* BaAl2SiSn [P3m1]: HSE lowest zone-centre optic mode frequency (negative when imaginary) 38.98 cm⁻¹
* Cs4RbCuO2Te [P4/mmm], +3.38% [110]/[001] shear strain: SevenNet-0 (machine-learned potential) lowest zone-centre optic mode frequency (negative when imaginary) 29.93 cm⁻¹
* Ge3Sb2SeTe5 [R3m]: r²SCAN+rVV10 lowest zone-centre optic mode frequency (negative when imaginary) 26.45 cm⁻¹
* β-GaS [P6_3/mmc]: rev-vdW-DF2 lowest zone-centre optic mode frequency (negative when imaginary) 29.36 cm⁻¹, lattice thermal conductivity (κ_xx + κ_yy + κ_zz)/3 at 300 K 20.41 W/mK, κ_L perpendicular to c at 300 K 29.64 W/mK, κ_ph ∥ c at 300 K 1.975 W/mK, isotopically pure lattice thermal conductivity κ_pure at 300 K, averaged over x, y and z 21.80 W/mK; vs measured: thermal conductivity = 10 W/(m K) (single crystal, in the basal plane, 295 K, steady-state heat flow)
* Cs2HgCl [Cmcm]: PET-OMat-S (machine-learned potential) lowest zone-centre optic mode frequency (negative when imaginary) 10.96 cm⁻¹
* KZrF5 [Immm], -1.5% biaxial strain parallel to (001), zero out-of-plane strain: GGA-PBEsol lowest zone-centre optic mode frequency (negative when imaginary) 27.57 cm⁻¹, orientationally averaged electronic relative permittivity ε_r,∞ 1.960, polarization-averaged long-wavelength refractive index 1.400
* Ti2Ru3P2 [R3m]: HSE lowest zone-centre optic mode frequency (negative when imaginary) 156.5 cm⁻¹
* In4GaAsSb4 [Imm2], at 6 GPa: r²SCAN lowest zone-centre optic mode frequency (negative when imaginary) 20.46 cm⁻¹